CoNiSi4 [C2/m, No. 12], (001) surface plane, film 19.3 angstroms in thickness / DFT (r2SCAN) / WF: 5.12 eV
MgBe3O4 [Cm], (010) surface, 7.1 Å film / DFT (PBE) / calculated bandgap energy: 3.88 eV
SnGe4Se2Te3 [Cm, No. 8], (010) surface plane, film 6.2 angstroms in thickness / rSCAN / ionization potential (IP): 4.86 eV
3R-MoSe2 [R3m], sheet, 2 layers / PBE+D3(BJ) / average nearest-neighbor distance ⟨d_NN⟩: 2.527 angstrom / vertical distance between the top and bottom atoms: 9.704 angstrom / mean interlayer spacing ⟨d⟩: 6.355 angstrom
SnSe2 [Fd-3m] / hybrid DFT (HSE06) / calculated bandgap energy: 1.03 eV [measured: SnSe2 (P-3m1): band gap = 1.31 eV (indirect absorption edge at 5-300 K)]
Cd3Zn2S3Se2 [Cm, No. 8], bismuth atom occupying a sulfur lattice site (BiS) (next to 1 Cd and 3 Zn), site fraction 1/9 / DFT (PBE) (remark: doubtful: the moment doesn't fit the electron count, so bands are partly filled on this k-mesh) / total magnetic moment per cell: 0.890 Bohr magnetons / maximum local spin moment: 0.392 Bohr magnetons
V2CO [R-3m, No. 166] / SevenNet-l3i5 (machine-learned potential) / average volume per atom: 10.0 A^3/atom
MgCdHgTe3 [P3m1, No. 156], antimony atom occupying a tellurium lattice site (SbTe) (next to 4 Mg), site fraction 1/24 / DFT (PBEsol) (remark: doubtful: the moment doesn't fit the electron count, so bands are partly filled on this k-mesh) / calculated maximum bandgap in the neighbourhood of the Fermi energy: 0.236 eV / calculated occupied-unoccupied gap: 0.000 eV
Li2ClF [P4/mmm, No. 123], (110) surface plane, film 11.9 angstroms in thickness / HSE06@PBE (remark: doubtful: the cells may differ in a second way, such as a distortion that only some of them made, so their differences needn't come from the stated change) / ionization potential (IP): 8.73 eV
alpha-quartz SiO2 [P3_221, No. 154], (0001) surface plane, film 9.1 angstroms in thickness / DFT (r2SCAN) / conduction band minimum below the vacuum level: 4.29 eV [measured: SiO2 (phase not stated): electron affinity = 0.9 eV]
Hf2TiCN2 [P3m1] / DFT (PBE) / N(E) within ~0.4 eV of E_F: 0.294 states/eV per atom
InAlS3 [R3c], (11-20) surface, 9.4 Å film / DFT (PBE) (remark: doubtful: it includes the strain energy of another functional's geometry) / surface energy per unit area: 0.34 J/m^2
TaSiC2 [P3m1, No. 156], aluminum atom occupying a silicon lattice site (AlSi) (site 3 of 3), site fraction 1/9 / AM05 / N(E) within ~0.4 eV of E_F: 0.302 states/eV per atom
HfZrO4 [I41/a], (110) surface, 7.1 Å film / MACE-MPA-0 (machine-learned potential) / surface energy per unit area: 0.89 J/m^2
δ-WN [P-6m2], (11-20) surface, 7.2 Å film / DFT (r2SCAN) / total density of states (TDOS) at E_F: 0.497 states/eV per atom
TaAsCl [R3m, No. 160], ultrathin sheet, 2 layers thick / DFT (LDA) / cleavage energy E_cl: 0.23 J/m^2
LaCo2As2 [I4/mmm, No. 139] / DFT (PBE) / average volume per atom: 17.5 A^3/atom [measured: volume = 17.21 Å³/atom (298 K, diffraction)]
GaAl2P2As [Imm2], (010) surface, 7.8 Å film / DFT (r2SCAN) / ionization potential (IP): 5.70 eV
MoP2 [C2/m, No. 12], (100) surface plane, film 14.9 angstroms in thickness / SevenNet-l3i5 (machine-learned potential) / surface energy per unit area: 1.37 J/m^2
Sn2Ge2SSe3 [Pm, No. 6] / hybrid DFT (HSE06) / calculated minimum direct energy gap: 1.554 eV
MgZnAl8Hf2N12 [Cm, No. 8] / vdW-DF-cx+U (remark: doubtful: it includes the strain energy of another functional's geometry) / ΔH_mix relative to MgAl4HfN6 (Cm) and ZnAl4HfN6 (Cm): 0.490 meV/atom
beta-GaS, zinc atom occupying a gallium lattice site (ZnGa), +0.8% biaxial strain in the (0001) plane, 1/16 doping / DFT (LDA) (remark: doubtful) / total magnetic moment per cell: 0.198 Bohr magnetons / maximum local spin moment: 0.027 Bohr magnetons
GeSb2Se2Te2 [R-3m, No. 166] / SevenNet-l3i5 (machine-learned potential) (remark: without LO-TO splitting) / top zone-centre optical mode: 187 cm-1
C15 ZrMo2, neutral boron interstitial (B_i), cell size N_atoms = 24 / DFT (r2SCAN) / maximum change in position of a host atom: 0.605 angstrom